Computed values

[SevenNet-l3i5 (machine-learned potential)] NiWO4 (P2/c), -1.5% biaxial strain in the (100) plane (remark: not the ground state): average volume per atom = 11.1 A^3/atom; vs measured: unstrained NiWO4 (P2/c): volume 10.65 Å³/atom (diffraction)
[DFT-HSE06] hexagonal tantalum heminitride (Ta2N) (P6_3/mmc) (remark: without LO-TO splitting): top zone-centre optical mode = 599 cm^-1
[DFT-HSE06] trigonal MgHg2Zn5Te8 (P3m1): calculated band gap = 1.16 eV
[PET-MAD-S 1.6 (machine-learned potential)] orthorhombic Ti2PtCuAl4 (Amm2): B0 = 123 GPa
[TASK] rhombohedral dysprosium orthoaluminate (DyAlO3) (R-3c): net magnetization = 1.00 μB per atom
[TM] rhombohedral BaCu4P2 (R-3m): density of electronic states g(E) within roughly 0.2 eV on either side of the Fermi level = 0.277 states/eV per atom
[MS1] monoclinic Ag3AlGa2O6 (C2/m), +2% [001] uniaxial strain: average volume per atom = 11.8 A^3/atom
[Stillinger-Weber (force field)] 4H-zinc monosulfide (P6_3mc), +2.4% [11-20] uniaxial strain: average volume per atom = 19.9 A^3/atom; vs measured: unstrained ZnS (4-layer polytype, P63mc): volume 19.81 Å³/atom (diffraction)
[DFT-PBEsol] monoclinic AlIn3NP3 (Cm) (remark: without LO-TO splitting): top zone-centre optical mode = 651 cm^-1
[DFT-HSE06] cubic RhPtGe (F-43m): density of electronic states g(E) within roughly 0.2 eV on either side of the Fermi level = 0.289 states/eV per atom, ⟨vF⟩ = 10.06 10⁵ m/s, Hill-averaged shear modulus GH = 71.43 GPa, isotropic Young's modulus in the Voigt–Reuss–Hill (VRH) scheme = 192.5 GPa, elastic tensor component C11 = 356.3 GPa, elastic tensor component C12 = 138.0 GPa
[DFT-PBEsol] hexagonal BiSF (P6_3mc): formation enthalpy = -1.25 eV per atom
[PET-OMat-S (machine-learned potential)] monoclinic InAl3P2Sb2 (Cm), keeping the GaAl3P2Sb2 lattice: wavenumber of the lowest-lying optical phonon at the Brillouin zone centre (negative if imaginary) = 45.33 cm^-1
[r²SCAN+D3(BJ)-ATM] trigonal BaSbBiO6 (P312): conduction-band effective mass = 0.51 m_e
[DFT-PBEsol] Al2BAs3 (P3m1): average volume per atom = 19.8 A^3/atom
[N12] tetragonal CuSc2InN (P4/mmm): average volume per atom = 15.7 A^3/atom
[DFT-PBEsol] tetragonal LaGd2In3 (P4/mmm): elastic tensor component C13 = 51.24 GPa, elastic tensor component C33 = 93.73 GPa, elastic tensor component C44 = 51.41 GPa, largest on-site spin moment = 7.182 μB, ν (Hill average) = 0.279, vL (polycrystal) = 3.371 km s⁻¹
[DFT-r2SCAN] Rb4Au4Se2TeS (Imm2), at 2 GPa (remark: without LO-TO splitting): top zone-centre optical mode = 334 cm^-1
[DFT-PBEsol] cubic LiScNiPb (F-43m): directionally averaged hole effective mass (harmonic mean) = 0.350 m_e, Hill-averaged shear modulus GH = 58.05 GPa, isotropic Young's modulus in the Voigt–Reuss–Hill (VRH) scheme = 143.5 GPa, elastic tensor component C11 = 145.6 GPa, elastic tensor component C12 = 62.82 GPa
[DFT-r2SCAN] orthorhombic Y2TiIn2 (Immm) (remark: doubtful: two programs disagree under PBEsol): mean nearest-neighbor separation = 2.997 Å, unit-cell edge length b = 6.527 Å, lattice constant c = 9.173 Å, mean bond length between the Ti site and its 4 nearest neighbours = 2.836 Å
[DFT (LDA)] hexagonal HfCu2 (P6/mmm), (0001) biaxial strain, ε = +2.25%: wavenumber of the lowest-lying optical phonon at the Brillouin zone centre (negative if imaginary) = 116.9 cm^-1
[DFT-PBEsol] rhombohedral SnGe3SSe3 (R3m): formation enthalpy = -0.29 eV per atom
[DFT-HSE06] monoclinic In3AlN2Sb2 (Cm): density of electronic states g(E) within roughly 0.4 eV on either side of the Fermi level = 0.122 states/eV per atom
[DFT-HSE06] orthorhombic BaSrAg2Ga6 (Amm2): formation enthalpy = -0.38 eV per atom
[DFT-PBEsol] rhombohedral CsB2NbO6 (R-3m): B0 = 60 GPa
[DFT-r2SCAN] monoclinic Li4TiSnO6 (C2/m): directionally averaged hole effective mass (harmonic mean) = 1.398 m_e, highest zone-center phonon frequency of the computed cell = 693.4 cm^-1
[DFT-PBEsol] tetragonal TiZr2Al (I4/mmm), keeping the ScZr2Al lattice: electrical resistivity at 300 K = 53.0 uOhm cm
[DFT-HSE06] wurtzite CdS (P63mc), +1.5% uniaxial strain along [1-100], other dimensions held: calculated direct gap Eg,dir = 1.933 eV; vs measured: unstrained CdS (P63mc): band gap 2.4 eV (295 K)
[DFT-r2SCAN] orthorhombic Au2Al (Cmc2_1): e-ph coupling constant = 0.486, electronic MFP λe (T = 300 K) = 9.650 nm
[MACE-MPA-0 (machine-learned potential)] CaAg2TiS4 (I-4): wavenumber of the lowest-lying optical phonon at the Brillouin zone centre (negative if imaginary) = 38.35 cm^-1
[PET-MAD-S 1.6 (machine-learned potential)] PbS (R3m) (remark: without LO-TO splitting): top zone-centre optical mode = 224 cm^-1; vs measured: PbS (Fm-3m): highest zone-centre phonon 65.04 cm⁻¹ (300 K, zone-centre TO phonon)
[DFT-r2SCAN] tetragonal AuPN2 (I-42d): average volume per atom = 11.2 A^3/atom
[r²SCAN+rVV10] monoclinic Hf2GeS4Se2 (Cm), -1.5% [010] uniaxial strain: E(ε) − E(0) = 2.246 meV/atom, uniaxial stress σ (positive in tension) = -2.065 GPa